First-principles data

Na2O (space group Fm-3m), at 10 GPa by PBE+D3 => average volume per atom 12.0 A^3/atom [lab value: Na2O (Fm-3m) at ambient pressure: volume = 14.25 Å³/atom (diffraction)]